Calculated properties

Formula & Symmetry & System & Functional & Remark & Cell volume per atom [Å3/atom] & lab value \\
\hline
ordered PbZr0.5Ti0.5O3 & R3m, #160 & uniaxial strain ∥ [0001]: -3% & PET-MAD-S 1.6 (machine-learned potential) & - & 13.3 & - \\
ordered Cs0.5Na0.5F & R-3m, #166 & - & PBE+D4 & - & 20.2 & - \\
Ni6GaSn & P-6m2, #187 & +2.4% biaxial strain parallel to (0001) & DFT-PBE & - & 12.6 & - \\
TiAl2 & Cmmm & - & PET-OMat-S (machine-learned potential) & - & 15.9 & volume 16.09 Å³/atom (diffraction) \\
ordered PtNiSi0.5Ge1.5 & Pm, #6 & uniaxial strain ∥ [001]: +1% & MACE-MPA-0 (machine-learned potential) & - & 15.0 & - \\
TiO2 & P3221 & - & PET-OMAD-S (machine-learned potential) & - & 19.6 & TiO2 (P42/mnm): volume 10.40 Å³/atom (diffraction) \\
ordered Mg0.5Hg0.5Cl2 & P-4m2, #115 & P = 1 GPa & PBEsol+D3(BJ) & doubtful: it relaxed to a cell whose proportions differ from the given one's by over 8% & 22.3 & - \\
Ni4TiSnO8 & F-43m, #216 & - & DFT-r2SCAN & not the ground state & 10.7 & - \\
CuLi2Sb & Fm-3m, #225 & - & MACE-MPA-0 (machine-learned potential) & - & 16.0 & - \\
ordered Zn0.5Cd0.5Te & P-4m2, #115 & P = 3 GPa & DFT-r2SCAN & - & 30.0 & - \\
SrPbTi2O6 & I-42m, #121 & P = 12 GPa & DFT-PBEsol & - & 11.3 & - \\
ordered InAl0.5Ga0.5O3 & R3, #146 & -1% biaxial strain parallel to (0001) & SevenNet-0 (machine-learned potential) & - & 10.9 & - \\
Cu6TaVSe8 & P-4m2, #115 & - & DFT-PBEsol & - & 21.5 & - \\
ordered KTa0.5Nb0.5O3 & Amm2, #38 & - & DFT (LDA) & - & 19.0 & - \\
CuLaMo2O8 & I-4, #82 & P = 4 GPa & PET-OMAD-S (machine-learned potential) & - & 12.4 & - \\
Ca4Co6MoO16 & Fmm2 & - & PBE+U & - & 16.3 & - \\
scandium fluoride (ScF3) & P-3m1, #164 & - & PET-OMat-S+D3(BJ) (machine-learned potential) & - & 12.2 & ScF3 (Pm-3m): volume 16.15 Å³/atom (300 K, diffraction) \\
MoTaNbC3 & P3m1, #156 & - & DFT-PBEsol & - & 10.7 & - \\
Heusler Cu2CoSn & - & - & DFT-PBEsol & - & 13.3 & - \\
Sn3SiGe4 & P3m1 & +3% uniaxial strain along [0001] & GFN1-xTB (tight binding) & - & 27.2 & - \\
ordered Zr0.5Ti0.5Si & Pmn21, #31 & -0.8% biaxial strain parallel to (010) & PET-OMat-S (machine-learned potential) & - & 16.2 & - \\
HfMoO5 & C2, #5 & P = 8 GPa & DFT-PBEsol & - & 11.4 & - \\
ScAlN2 & R-3m & - & DFT-PBEsol & - & 9.7 & - \\
NaLaZr2O6 & Pmma, #51 & - & CHGNet 0.3.0 (machine-learned potential) & - & 13.9 & - \\
NiAs-type SnCu & - & - & PET-OMat-S (machine-learned potential) & - & 19.4 & volume 19.33 Å³/atom (diffraction) \\
Ba3N & P63/mcm, #193 & - & PET-OMat-S (machine-learned potential) & - & 45.7 & - \\
AgMnInF6 & P321, #150 & - & PBE+U & - & 15.3 & - \\
MgHf2O5 & Cmcm & -1% biaxial strain in the (010) plane & SevenNet-0 (machine-learned potential) & - & 13.3 & - \\
Sr2TiNbO6 & Fm-3m, #225 & uniaxial strain ∥ [110]: +1% & DFT-PBEsol & - & 12.4 & - \\
Ni3N & P6322 & +2% biaxial strain in the (0001) plane & DFT-r2SCAN & - & 9.8 & - \\
LaYAl2O6 & I-42m, #121 & uniaxial strain ∥ [001]: -1% & DFT-PBEsol & - & 10.4 & - \\
Cd3S2Se & P-3m1 & +0.5% biaxial strain in the (10-10) plane & DFT-PBEsol & - & 20.7 & - \\